First-principles data

## manganese oxyhydroxide (MnO(OH)) in P1
r2SCAN+U+rVV10 results
volume per atom: 9.2 Å³/atom
experiment: MnO(OH) (Pnma): volume = 8.72 Å³/atom (diffraction)

## Ca$_2$BiH in R$\bar{3}$m
r2SCAN meta-GGA results
volume per atom: 25.6 Å³/atom

## BaCu2S2 in Pnma
r2SCAN meta-GGA results
volume per atom: 19.3 Å³/atom
experiment: volume = 19.51 Å³/atom (diffraction)

## TlPb2BiO4 in P4/nmm
r2SCAN+rVV10 results
volume per atom: 26.4 Å³/atom

## FeVOF$_6$ in Ima2
r2SCAN+U results
volume per atom: 13.8 Å³/atom

## LaAuS$_2$ in P2$_1$/c
r2SCAN meta-GGA results
volume per atom: 27.2 Å³/atom

## C15 HfCo$_2$ in Fd$\bar{3}$m
r2SCAN meta-GGA results
volume per atom: 13.6 Å³/atom
experiment: volume = 13.68 Å³/atom (diffraction)

## CrB-type niobium monoboride in Cmcm
BEEF-vdW results
volume per atom: 11.5 Å³/atom
experiment: volume = 11.39 Å³/atom (diffraction)

## La2MnO4 in Cmce
r2SCAN+U results
volume per atom: 14.7 Å³/atom

## TlIn$_3$Te$_6$ in Pm
r2SCAN meta-GGA results
volume per atom: 51.2 Å³/atom

## LiCuSe in P4/nmm
HSE06 hybrid DFT results
volume per atom: 16.0 Å³/atom

## VOF2 in Cc
r2SCAN+rVV10 results
volume per atom: 11.9 Å³/atom

## Mg2CrRuO6 in R3
r2SCAN meta-GGA results
volume per atom: 10.2 Å³/atom

## lead pyroarsenate (Pb$_2$As$_2$O$_7$) in C2/m
HSE06 hybrid DFT results
volume per atom: 16.8 Å³/atom

## CuPSe in C2/c
r2SCANh results
volume per atom: 19.7 Å³/atom

## KUS$_2$ in R$\bar{3}$m
r2SCANh results
volume per atom: 28.1 Å³/atom

## Gd3Ru2Ge3 in Cmcm
r2SCAN meta-GGA results
volume per atom: 20.5 Å³/atom

## chromium ferrite (Fe$_2$CrO$_4$) in P$\bar{4}$m2
r2SCAN+U results
volume per atom: 10.8 Å³/atom

## SrRu$_2$B$_2$ in Fddd
r2SCAN meta-GGA results
volume per atom: 15.2 Å³/atom

## KVO3 in R-3
r2SCAN+U results
volume per atom: 13.6 Å³/atom
experiment: KVO3 (Pbcm): volume = 15.87 Å³/atom (diffraction)

## TaCoAs in Pnma
r2SCAN meta-GGA results
volume per atom: 13.8 Å³/atom

## MgIr in Pm$\bar{3}$m
r2SCAN meta-GGA results
volume per atom: 14.8 Å³/atom

## Hg$_5$Ga$_2$Ge$_2$Se$_{11}$ in P1
r2SCAN meta-GGA results
volume per atom: 28.0 Å³/atom

## La2Co2O3S2 in I4/mmm
r2SCAN meta-GGA results
volume per atom: 15.9 Å³/atom

## iron vanadate (FeVO$_4$) in F$\bar{4}$3m
HSE06 hybrid DFT results
volume per atom: 22.7 Å³/atom
experiment: FeVO4 (Cmcm): volume = 11.86 Å³/atom (diffraction)

## PbTaS$_3$ in Pma2
r2SCAN+rVV10 results
volume per atom: 22.6 Å³/atom

## MnFeB$_2$ in Amm2
r2SCAN meta-GGA results
volume per atom: 8.3 Å³/atom

## LiTlO in P3m1
rev-vdW-DF2 results
volume per atom: 16.1 Å³/atom

## KSiBO$_4$ in Cm
r2SCAN meta-GGA results
volume per atom: 11.8 Å³/atom

## Zr$_5$AsP in Cc
r2SCAN meta-GGA results
volume per atom: 20.2 Å³/atom

## LuMgPt$_2$ in Fm$\bar{3}$m
r2SCAN meta-GGA results
volume per atom: 17.9 Å³/atom

## CsAg$_2$P$_4$ in I4/mmm
r2SCAN meta-GGA results
volume per atom: 23.3 Å³/atom